{"formula": "ordered Si0.5Ge0.5O2", "sg": "P21, #4", "xc": "HSEsol", "calculated minimum vertical band gap [eV]": 6.358}
{"formula": "Li2PdH4", "sg": "I4/mmm, #139", "case": "(1 0 1) facet, t_film = 3.7 Å", "xc": "HSE06", "calculated minimum vertical band gap [eV]": 4.023}
{"formula": "Sc2CSe", "sg": "R-3m, #166", "case": "(11-20) facet, t_film = 7.0 Å", "xc": "PBEsol", "calculated minimum vertical band gap [eV]": 0.928}
{"formula": "AlBAs2", "sg": "R3m", "case": "(11-20) surface, 16.4 Å film", "xc": "PBE", "calculated minimum vertical band gap [eV]": 0.668}
{"formula": "zinc-blende Si0.5Ge0.5", "case": "(1 1 0) facet, H-capped slab of thickness 9.8 Å", "xc": "PBE0@PBE", "calculated minimum vertical band gap [eV]": 2.310}
{"formula": "InGaAl2N4", "sg": "Cm", "case": "(010) surface, 4.8 Å film", "xc": "HSE06@PBE", "calculated minimum vertical band gap [eV]": 2.184}
{"formula": "Pb3STe2", "sg": "I4/mmm", "case": "(100) surface, 4.5 Å film", "xc": "r2SCANh", "calculated minimum vertical band gap [eV]": 1.838}
{"formula": "CaO (quicklime)", "case": "(1 1 0) facet, t_film = 3.4 Å", "measured": "bulk CaO (NaCl type, Fm-3m): smallest direct gap = 6.88 eV (single crystal, 2 K, direct gap at X point)", "xc": "PBE+D3(BJ)", "calculated minimum vertical band gap [eV]": 2.310}
{"formula": "Ca2NCl (calcium nitride chloride)", "sg": "R-3m, #166", "xc": "HSE06@PBE", "calculated minimum vertical band gap [eV]": 3.687}
{"formula": "GeSi2N4", "sg": "P21/m, #11", "case": "(0 1 0) facet, t_film = 5.9 Å", "xc": "PBEsol", "calculated minimum vertical band gap [eV]": 1.600}
{"formula": "InS (indium monosulfide)", "sg": "R3m, #160", "measured": "InS (Pnnm): smallest direct gap = 2.45 eV (single crystal, 290 K, electroreflectance)", "xc": "LAK", "calculated minimum vertical band gap [eV]": 1.505}
{"formula": "In2AlSbAs2", "sg": "P3m1", "case": "(11-20) surface, 8.7 Å film", "xc": "r2SCAN", "calculated minimum vertical band gap [eV]": 1.271}
{"formula": "Al2PAs", "sg": "R3m", "xc": "r2SCAN", "calculated minimum vertical band gap [eV]": 2.627}
{"formula": "YScCl6", "sg": "R3, #146", "case": "nanosheet, number of layers: 1", "xc": "HSE06", "calculated minimum vertical band gap [eV]": 5.747}
{"formula": "SnPb2S3", "sg": "I4/mmm, #139", "case": "(1 1 0) facet, t_film = 11.9 Å", "xc": "HSE06@PBE", "calculated minimum vertical band gap [eV]": 1.650}
{"formula": "orthorhombic tridymite (SiO2)", "sg": "C2221", "measured": "SiO2 (P42/mnm): optical gap = 8.75 eV (single crystal, 290 K, optical absorption threshold)", "xc": "PBE", "calculated minimum vertical band gap [eV]": 5.632}
{"formula": "TlGaSe2 (thallium gallium diselenide)", "sg": "I4/mcm, #140", "case": "(1 0 0) facet, t_film = 7.8 Å", "xc": "PBEsol", "calculated minimum vertical band gap [eV]": 0.915}
{"formula": "ordered Hf0.5Ti0.5O2", "sg": "P21212, #18", "case": "(0 1 0) facet, t_film = 5.1 Å", "xc": "vdW-DF-cx", "calculated minimum vertical band gap [eV]": 2.992}
{"formula": "Ge4SSeTe2", "sg": "Pm, #6", "case": "nanosheet, number of layers: 1", "xc": "HSE06@PBE", "calculated minimum vertical band gap [eV]": 1.150}
{"formula": "CdCl2 (cadmium chloride)", "sg": "Pnnm, #58", "case": "(0 0 1) facet, t_film = 5.8 Å", "measured": "bulk CdCl2 (R-3m): band gap = 6.4 eV (single crystal, near-normal-incidence reflectance)", "xc": "PBEsol", "calculated minimum vertical band gap [eV]": 2.667}
{"formula": "NaNbO3", "sg": "R3c", "case": "(11-20) surface, 5.4 Å film", "measured": "bulk NaNbO3 (Pbcm): smallest direct gap = 4.45 eV (295 K, spectroscopic ellipsometry)", "xc": "PBE", "calculated minimum vertical band gap [eV]": 3.432}
{"formula": "In3GaSe3S", "sg": "Pm", "case": "sheet, 3 layers", "xc": "PBE0@PBE", "calculated minimum vertical band gap [eV]": 2.107}
{"formula": "As2O3", "sg": "Fdd2", "case": "sheet, 1 layer", "measured": "bulk As2O3 (monoclinic, P21/c): band gap = 4.0 eV", "xc": "r2SCAN+rVV10", "calculated minimum vertical band gap [eV]": 4.833}
{"formula": "ordered SnS0.5Se0.5", "sg": "Pmc21, #26", "case": "nanosheet, number of layers: 1", "xc": "LDA", "calculated minimum vertical band gap [eV]": 1.182}
{"formula": "Bi2O2Se (bismuth oxyselenide)", "sg": "I4/mmm, #139", "xc": "HSE06@PBE", "calculated minimum vertical band gap [eV]": 2.055}
{"formula": "YSbI6", "sg": "R3, #146", "case": "nanosheet, 2-layer slab", "xc": "HSE06@PBE", "calculated minimum vertical band gap [eV]": 3.411}
{"formula": "BiSbSeTe2", "sg": "C2/m, #12", "case": "nanosheet, number of layers: 1", "xc": "HSE06", "calculated minimum vertical band gap [eV]": 1.396}
{"formula": "CdHgZn2S4", "sg": "Cm, #8", "case": "(0 1 0) facet, t_film = 7.9 Å", "xc": "HSE06@PBE", "calculated minimum vertical band gap [eV]": 2.814}
{"formula": "VCoSi", "sg": "F-43m", "xc": "HSE06", "calculated minimum vertical band gap [eV]": 2.010}
{"formula": "Sc2S2Se", "sg": "I-4m2, #119", "case": "(1 0 0) facet, t_film = 5.7 Å", "xc": "r2SCAN", "calculated minimum vertical band gap [eV]": 0.509}
{"formula": "hexagonal lanthanum oxysulfide", "sg": "P-3m1, #164", "case": "(10-11) facet, t_film = 9.3 Å", "xc": "PBE0@PBE", "calculated minimum vertical band gap [eV]": 5.279}
{"formula": "TlGaSeTe", "sg": "R3m, #160", "case": "nanosheet, number of layers: 1", "xc": "LDA", "calculated minimum vertical band gap [eV]": 1.212}